[PBE+D3] ordered In0.5Al0.5N [No. 156], (11-20) face, slab thickness = 6.6 Å: CBM depth below vacuum = 4.24 eV
[PBE] ordered LiMg0.5Zn0.5Ag2 [No. 166], neutral Mg-on-Li antisite defect (Mg_Li), 32-atom host supercell: average outward breathing displacement of the defect's nearest neighbours = 0.026 Å, maximum host-atom displacement = 0.060 Å
[PBEsol] SnSi2 [I41/amd]: volume = 24.4 Å^3/atom
[PBE] MgTiN2 [No. 62], (001) face, slab thickness = 3.6 Å: ionization potential = 4.66 eV
[HSEsol] RbPb2AsBr2 [P-6m2], (11-20) surface, 4.3 Å film: calculated band gap = 1.86 eV
[HSE06@PBE] ordered Mg0.5Cd0.5Te [No. 156], (11-20) face, slab thickness = 9.2 Å: calculated band gap = 2.75 eV
[PBE] θ-Al2O3 [C2/m], (100) surface, 11.6 Å film: surface energy = 0.61 J/m2; vs experimental value: Al2O3 (phase not stated): mean surface energy 0.905 J/m² (polycrystal)
[r²SCAN] LiCrF4 [No. 10]: magnetic moment per atom = 0.50 Bohr magnetons per atom
[r2SCAN+D3(BJ)] SnCuO2 [P4mm], sheet, 4 layers: calculated band gap = 0.00 eV
[PBE] ordered GeS0.5Te0.5 [No. 8], neutral Te monovacancy (V_Te) (site 2 of 2), relative to the pure elements, supercell of 32 atoms (remark: doubtful: it includes the strain energy of another functional's geometry): formation energy = 1.19 eV
[PBEsol] ZrS, (110)-oriented film, t ≈ 8 Å, outermost S atoms replaced with O: E_vac − E_F = 2.74 eV
[PBEsol] NaAg2 [Fd-3m], W substituting for Na, 1 in 8 (remark: doubtful: it includes the strain energy of another functional's geometry): substitution energy = 5.50 eV
[r²SCAN] ordered PtGe0.375Si0.625 [No. 8], neutral Pt-on-Ge antisite defect (Pt_Ge) (site 2 of 3), relative to the pure elements, supercell of 32 atoms: formation energy = 0.49 eV
[PBE] In2GaP2As [Imm2], (010) surface, 4.2 Å film: ionization potential = 5.04 eV
[r²SCAN] RuNiAl2 [No. 123]: E_f = -0.74 eV per atom
[revTPSS] HfZr4C2N3 [No. 12], neutral Hf interstitial (Hf_i), 30-atom host supercell: density of states within about 0.4 eV of the Fermi energy = 0.292 states/eV per atom
[PBEsol] ordered Sn0.75Si0.25C [No. 215]: hole effective mass (harmonic mean over directions) = 0.502 m_e
[PBE] TiS2, As-on-S substitution (As_S) in a sheet, 1 out of 24: unit-cell parameter a = 3.406 Å, thickness excluding van der Waals radii = 3.100 Å, mean dopant–neighbour distance over the 3 closest atoms = 2.619 Å, relative change in area per atom = -0.372 %
[LDA] HfSnS2Se2, two-dimensional (2D) nanosheet: density of states within about 0.4 eV of the Fermi energy = 0.169 states/eV per atom
[SevenNet-l3i5 (machine-learned potential)] chalcopyrite AgGaTe2: bulk modulus B_0 = 38 GPa; vs experimental value: bulk modulus 41.21 GPa (powder)
[r²SCAN] TaNbN2 [Amm2], neutral Ta vacancy, under +3% of biaxial strain in the (11-20) plane, 32-atom cell: density of states within about 0.4 eV of the Fermi energy = 0.215 states/eV per atom
[PBE] PbGe [F-43m], (110) surface, 11.4 Å film: average nearest-neighbor distance = 2.784 Å, film thickness measured between the outermost atomic centers = 9.805 Å, minimum interatomic distance = 2.758 Å
[r²SCAN] ordered Hf0.5Ti0.5TaO4 [No. 139] (remark: doubtful: it includes the strain energy of another functional's geometry): ΔH_mix relative to HfTaO4 (P4/mmm) and TiTaO4 (P4/mmm) = -29.33 meV per atom
[r²SCAN] LuScSi2O7 [No. 5], Cd-on-Sc substitution (Cd_Sc), 1 out of 4: total spin magnetic moment of the cell = 1 μ_B, highest spin magnetic moment among all atomic sites = 0.125 μ_B